Computed values

zircon-type LuVO₄ by HSE06 hybrid DFT => average volume per atom 12.8 Å3/atom [expt.: volume = 12.80 Å³/atom (298 K, diffraction)]
cubic SiP₂ by HSE06 hybrid DFT => average volume per atom 15.4 Å3/atom [expt.: volume = 15.28 Å³/atom (diffraction)]
orthorhombic Nb₂CN (Cmc2₁) by r2SCAN meta-GGA => average volume per atom 11.2 Å3/atom
monoclinic ZrTiSb₂O (C2/m) by r2SCAN+D3(BJ) => average volume per atom 21.2 Å3/atom
tetragonal ZrAgGa₂ (P4/mmm) by rev-vdW-DF2 => average volume per atom 17.5 Å3/atom
FeAuNi (I4mm) by BLYP => average volume per atom 14.6 Å3/atom
beta-Si₃N₄, (0001) biaxial strain, ε = +1.5% by DFT-LDA => average volume per atom 10.5 Å3/atom [expt.: unstrained Si3N4 (P63/m): volume = 10.39 Å³/atom (200 K, diffraction)]
orthorhombic Ta₂NbPtS₈ (Pmm2) by HSE06+D3(BJ) => average volume per atom 18.2 Å3/atom
monoclinic Sc₂Zn₃Al (Cm) by HSE06 hybrid DFT => average volume per atom 17.9 Å3/atom
tetragonal TiV₂Sb (P4₂/mmc) by SevenNet-0 (machine-learned potential) => average volume per atom 15.6 Å3/atom
trigonal Pb₂SnSSe₂ (P3̄m1), (101̄0) biaxial strain, ε = +1% by r2SCAN meta-GGA => average volume per atom 28.1 Å3/atom
trigonal La₂Pd₃NiAl₂ (P3m1) by PET-OMat-S (machine-learned potential) => average volume per atom 20.5 Å3/atom
monoclinic TaRh₂ (P2₁/m) by PET-OMat-S (machine-learned potential) => average volume per atom 15.3 Å3/atom
hexagonal Pb₂CGe (P6₃mc) by DFT-LDA => average volume per atom 22.9 Å3/atom
Hf3Pd (P4/mmm) by r2SCAN meta-GGA => average volume per atom 19.9 Å3/atom
orthorhombic ordered Al₀.₅Ga₀.₅N (Pmn2₁) by SCAN+rVV10 => average volume per atom 10.8 Å3/atom
4H-Ag (P63/mmc), +1.2% uniaxial strain along [11-20] by DFT-LDA => average volume per atom 16.1 Å3/atom [expt.: unstrained Ag (P63/mmc): volume = 18.04 Å³/atom (diffraction)]
AgPt (P4/nmm), 4 + 4 superlattice by GGA-PBEsol => average volume per atom 15.7 Å3/atom
hexagonal CsMgCl₃ (P6₃/mmc) by vdW-DF-cx => average volume per atom 27.8 Å3/atom
monoclinic BaBiO3 (C2/m), -2% biaxial strain in the (001) plane by HSE12s => average volume per atom 15.9 Å3/atom [expt.: unstrained BaBiO3 (C2/m): volume = 16.35 Å³/atom (diffraction)]
orthorhombic YScGe₂ (Amm2) by SevenNet-0 (machine-learned potential) => average volume per atom 21.2 Å3/atom
BaTeSe2 (P4mm), +1% biaxial strain in the (001) plane by LAK => average volume per atom 33.7 Å3/atom
cubic NbMo₂ (Fd3̄m) by OFR2 => average volume per atom 16.9 Å3/atom
cubic ScCo₂Sn (Fm3̄m), (001) biaxial strain, ε = -1.5% by r2SCAN meta-GGA => average volume per atom 14.5 Å3/atom [expt.: unstrained ScCo2Sn (Fm-3m): volume = 14.81 Å³/atom (diffraction)]